First-principles data

r2SCAN+rVV10 predicts that SnTaS3Se (P3m1) has a lattice constant a of 3.562 Å, a lattice constant c of 12.02 Å, a density of 5.971 g/cm³ and a mean distance to the nearest neighbour of 2.542 Å.
PET-OMat-S (machine-learned potential) predicts that ScCdGa (P-6m2) (remark: without LO-TO splitting) has a highest zone-center phonon of 192 cm⁻¹.
r2SCAN gives CuFePtNi3 (P4mm) a volume of 11.9 Å³ per atom.
PBEsol gives CsTlO2 (R3m) a hole mass (harmonic mean over directions) of 1.591 m_e, a shear modulus (Hill average) of 22.52 GPa, a Young's modulus (Hill average) of 61.55 GPa, an elastic constant C11 of 125.8 GPa and an elastic constant C12 of 72.60 GPa.
HSE06 predicts that Nb2FePtSn2 (I-42d) (+3% biaxial strain in the (100) plane, other dimensions held) has a calculated smallest direct gap of 1.252 eV, an energy relative to the unstrained cell of 40.00 meV/atom and a mean in-plane stress, positive in tension of 10.70 GPa.
r2SCAN+SOC gives ZrTa2Ru3 (P4/mmm) a density of states within about 0.2 eV of the Fermi level of 0.755 states/eV per atom.
PBEsol gives Al6P2AsSb3 (P3m1) (+3% biaxial strain in the (11-20) plane, other dimensions held) an energy relative to the unstrained cell of 20.70 meV/atom and a mean in-plane stress, positive in tension of 4.160 GPa.
HSE12s predicts that Sc9NiPd2 (Immm) has a calculated band gap of 0.00 eV.
PBEsol predicts that Zn2Pt5Cu (I4/mmm) has a phonon-limited resistivity at 300 K of 10.5 μΩ cm.
In the lab, Ta (phase not stated) shows a band gap of 0 eV (a metal, no gap). LDA gives A15 tantalum a calculated band gap of 0.00 eV.
PBEsol gives AgCu (I41/amd) a lowest optical phonon at the zone centre (negative if imaginary) of 123.3 cm⁻¹.
MACE-MPA-0 (machine-learned potential) predicts that TaW2Mo2C5 (P3m1) has a formation energy of -0.13 eV per atom.
HISS predicts that Be2PN3 (Cmc21) (at 5 GPa) has a calculated smallest direct gap of 7.214 eV.
r2SCAN gives Zn2SnSiSbP3 (P1) (remark: without LO-TO splitting) a highest zone-center phonon of 448 cm⁻¹.
AK13 predicts that Pb3Zn2Te5 (I-4m2) has a mean electronic relative permittivity of 7.654 and a long-wavelength refractive index (mean over directions) of 2.767.
SevenNet-l3i5 (machine-learned potential) gives Mg3W2N6 (I4/mmm) a formation energy of -0.51 eV per atom.
PET-MAD-S 1.6 (machine-learned potential) gives Nb4MoAl (P4/mmm) a bulk modulus of 148 GPa.
PBEsol gives TaRu2Si (P4/mmm) a lowest optical phonon at the zone centre (negative if imaginary) of 131.6 cm⁻¹.
HSE06 predicts that Ba3Sr2CaSi2Cl4 (C2) (remark: doubtful) has an electron effective mass of 0.47 electron masses.
When unstrained Ca2SnO4 (Pbam) is measured, the volume is 13.02 Å³/atom (diffraction). PET-MAD-S 1.6 (machine-learned potential) predicts that calcium orthostannate (Pbam) (+1.5% biaxial strain in the (001) plane) has a volume of 13.3 Å³ per atom.
SCAN+rVV10 gives CdZnSi2P4 (I-4) a hole mass (harmonic mean over directions) of 0.374 m_e.
PBEsol predicts that TiSi3C4 (Cm) has a formation energy of -0.14 eV per atom.
r2SCAN gives Be2Zn3S5 (R3m) a density of 3.548 g/cm³, a mean distance to the nearest neighbour of 2.207 Å, a lattice constant a of 3.662 Å, a lattice constant c of 45.27 Å and a mean distance from the Be site to its 4 nearest neighbours of 2.184 Å.
PET-OMat-S (machine-learned potential) gives Ru4RhAl5 (P4/mmm) a lowest optical phonon at the zone centre (negative if imaginary) of 81.61 cm⁻¹.